Simulation summary

## ScNi in Pm-3m
DFT-r2SCAN results
volume per atom: 16 Å^3/atom
experiment: volume = 15.94 Å³/atom (diffraction)

## SiB2O5 in P-1, without spin polarization
r²SCAN+rVV10 results
crystallographic density D_x: 2.35 g/cm3
atomisation energy per atom: 6.65 eV atom⁻¹

## Cs2CuGaAt6 in Cm
DFT-HSE06 results
calculated E_g (direct): 1.15 eV

## Y2MoO5 in P42/m
DFT-r2SCAN results
crystallographic density D_x: 5.53 g/cm3
energy relative to competing phases: 66 meV per atom
atomisation energy per atom: 6.71 eV atom⁻¹

## Zr2Mn3Fe in Ama2
DFT-r2SCAN results
crystallographic density D_x: 6.96 g/cm3
energy relative to competing phases: 70 meV per atom
atomisation energy per atom: 4.40 eV atom⁻¹
density of states at the Fermi level: 0.88 per eV per atom

## Zr2Nb2C3 in C2/m
DFT-r2SCAN results
crystallographic density D_x: 6.95 g/cm3
energy relative to competing phases: -7 meV per atom
atomisation energy per atom: 7.56 eV atom⁻¹
density of states at the Fermi level: 0.30 per eV per atom

## Hf2Ti3Co2Pd13 in P4/mmm
DFT-r2SCAN results
remark: the magnetic order is undecided
magnetic moment per atom: 0.1 μ_B/atom

## WZ AlAs
DFT-HSE06 results
calculated band-gap energy: 2.4 eV
experiment: AlAs (zincblende, F-43m): band gap = 2.15 eV (298 K)

## Zn4CoMnGe3Te9 in Cm, (20-1) surface
DFT-r2SCAN results
remark: may be polar
E_surf: 0.4 J/m^2

## Ba3Ir2O9 in R-3m
DFT-HSE06 results
calculated E_g (direct): 1.97 eV

## V2OI2 in I4/mmm
r²SCAN+rVV10 results
magnetic moment per atom: 0.0 μ_B/atom

## Nb4Fe5Sb4 in P-43m, double counting: fixed, bands: r2scan, kelvin: 600
r²SCAN+DMFT at 600 K with a fixed double counting results
share of the density of states projected onto magnetic ions at the poorer gap edge in dynamical mean-field theory (0 if there is no gap or a wide band sets it): 4 %